mercury gallium sulfide [I-4], using the HgGa₂Se₄ cell parameters / PET-OMat-S (machine-learned potential) / c44 23.97 GPa / Hill-averaged Poisson ratio 0.167 / speed of sound (longitudinal, polycrystalline) 3.399 km/s / transverse acoustic velocity v_T in polycrystalline form 2.149 km/s / elastic-constant Debye temperature T_D 234.0 K
GST-124 [R-3m], +0.5% (10-10) biaxial strain / PET-OMAD-S (machine-learned potential) / volume per atom 28.9 Å³/atom
NbPt₂Si₃ [Pmc2₁] / DFT-LDA / a-axis length 3.547 Å / b-axis length 9.244 Å / lattice constant c 5.458 Å / volumetric mass density 10.53 g/cm³ / average nearest-neighbour interatomic distance 2.443 Å
Pb₃Sn₃S₅Se [Cm], -4.5% (001) biaxial strain / DFT (PBEsol) (remark: doubtful: the cells may differ in a second way, such as a distortion that only some of them made, so their differences needn't come from the stated change) / average nearest-neighbour interatomic distance 2.774 Å / minimum first-shell distance around Sn 2.628 Å / longest Sn–X distance (X = first-shell neighbor) 3.364 Å
1T-TaSe2 [P-3m1], -1.5% biaxial strain in the (0001) plane / PBE+D3(BJ) / a-axis length 3.387 Å / lattice constant c 6.181 Å / volumetric mass density 9.166 g/cm³ / average nearest-neighbour interatomic distance 2.586 Å / minimum first-shell distance around Ta 2.586 Å / longest Ta–X distance (X = first-shell neighbor) 2.586 Å; vs experiment: unstrained TaSe2 (1T, P-3m1): a = 3.477, c = 6.272 Å, density = 8.569 g/cm³
Cu₂Sc₂S₃Se [C2], under 1.5 GPa / DFT (PBEsol) / volume per atom 20.6 Å³/atom
Ca₅CdO₆ [Cm] / DFT (PBEsol) / average Ca-site bond length (5 nearest neighbors) 2.308 Å
alpha-trisilicon tetranitride [P31c] / RPBE / theoretical energy gap 4.74 eV; vs experiment: optical gap = 5.6 eV (powder, diffuse reflectance edge)
HfPtS₂Se₂ [Pm], -1% uniaxial deformation along [010] / HSE06@PBE / theoretical energy gap 0.87 eV
Sc₃PbC [Pm-3m] / DFT (PBE) / density of electronic states g(E) within roughly 0.2 eV on either side of the Fermi level 0.526 states/eV per atom / Voigt–Reuss–Hill shear modulus 77.39 GPa / E_Hill 183.7 GPa / c11 211.1 GPa / c12 40.94 GPa / c44 72.64 GPa
Hg₂Zn₃SeTe₄ [Imm2], +3% (001) biaxial strain / HSEsol / theoretical energy gap 0.96 eV
hexagonal GST225 / rev-vdW-DF2 (remark: doubtful: the k-points may have missed a band edge, or a crossing of bands) / theoretical energy gap 0.26 eV; vs experiment: optical gap = 0.5 eV (hexagonal)
SnPbSeTe [Pmn2₁] / rev-vdW-DF2 / volume per atom 31.1 Å³/atom
zinc-blende indium monophosphide [F-43m] / HSE06@PBE / theoretical min. direct gap 1.089 eV; vs experiment: band gap = 1.34 eV (298 K)
D03-ordered triiron aluminide / DFT (PBEsol) / net spin moment 1.49 Bohr magnetons per atom; vs experiment: saturation moment per atom = 1.3 μB
K₃ScI₆ [Fm-3m] / PET-OMat-S (machine-learned potential) / formation energy -1.44 eV atom⁻¹
CaGeS2 [R-3m] / DFT (PBE) / hole effective mass (harmonic mean over directions) 0.430 m0
SnTiO₃ [Imma] / DFT (PBE) (remark: doubtful) / orientationally averaged electronic relative permittivity ε_r,∞ 9.657 / static refractive index n(0) averaged over directions 3.107
SiGe [Amm2], +2.4% (100) biaxial strain, out-of-plane dimension fixed / DFT (PBE) / E(ε) − E(0) 14.16 meV/atom / average in-plane normal stress (+ tensile, − compressive) 4.067 GPa
6H-CdI2 [P-3m1], -1.5% biaxial strain in the (0001) plane / HSE06@PBE / theoretical energy gap 2.90 eV; vs experiment: unstrained CdI2 (phase not stated): band gap = 3.1 eV (bulk)
AuNiS₂ [R-3m] / PW91 / theoretical energy gap 0.00 eV
Ta4RuS8 [P-3m1], -1.5% biaxial strain in the (0001) plane / revPBE / theoretical energy gap 0.00 eV
brookite (titanium(IV) oxide), -1.5% (100) biaxial strain / GFN1-xTB (tight binding) / volume per atom 9.5 Å³/atom; vs experiment: unstrained TiO2 (Pbca): volume = 10.72 Å³/atom (diffraction)
Ti4AlSi3 [I4/mmm] / r2SCAN meta-GGA / volume per atom 14.6 Å³/atom